DFT results

formula & space group & case & functional & remark & ω_max(Γ) [cm^-1] & experiment \\
\hline
lithium hafnium iridium germanide (LiHfIrGe) & No. 216 & - & r2SCAN & without LO-TO splitting & 392 & - \\
As₆In₇P & No. 160 & under 8 GPa pressure & r2SCAN & without LO-TO splitting & 357 & - \\
B19 NbPt & - & +0.8% strain applied along the [001] axis & r2SCAN & without LO-TO splitting & 203 & - \\
Ba2Zn2SiPb & P-6m2 & - & HSE06 & without LO-TO splitting & 213 & - \\
ordered LiIn₀.₅Al₀.₅SSe & No. 5 & - & PBEsol & without LO-TO splitting & 424 & - \\
AsBiLu₂O₈ & No. 5 & - & SevenNet-0 (machine-learned potential) & without LO-TO splitting & 717 & - \\
hafnium titanium tin carbide (HfTi₂SnC₄) & No. 156 & - & PBEsol & without LO-TO splitting & 692 & - \\
Mg2GeO4 & Fddd & - & PBEsol & without LO-TO splitting & 771 & Mg2GeO4 (Fd-3m): highest zone-centre phonon 777 cm⁻¹ (powder, Raman) \\
strontium cobalt fluoride (SrCoF₆) & No. 166 & +1.5% strain applied along the [1-100] axis & PBEsol & doubtful; without LO-TO splitting & 614 & - \\
ordered In₂Se₂.₅S₀.₅ & No. 8 & -2.4% strain applied along the [010] axis & PET-OMat-S+D3(BJ) (machine-learned potential) & without LO-TO splitting & 282 & - \\
Ca4Mg2Sb3As & Cm & on the lattice of Sr4Mg2Sb3As & r2SCAN & without LO-TO splitting & 241 & - \\
TiPdSi & F-43m & - & PET-OMAD-S (machine-learned potential) & without LO-TO splitting & 298 & - \\
calcium iridium ruthenium germanide (CaIrRuGe₂) & No. 119 & - & optB88-vdW & without LO-TO splitting & 269 & - \\
CdNSe₃ & No. 148 & - & HSE06+D3(BJ) & without LO-TO splitting & 729 & - \\
ordered Mg₀.₂Cd₀.₄Zn₀.₄S & No. 44 & biaxially strained by -1% in the (001) plane & r2SCAN & without LO-TO splitting & 397 & - \\
zirconium telluride (Zr₂Te) & No. 194 & - & optPBE-vdW & without LO-TO splitting & 228 & - \\